Simulation summary

- GaCsS2-mC16: PBE volume 33 Å³/atom [observed: volume 30.83 Å³/atom (diffraction)]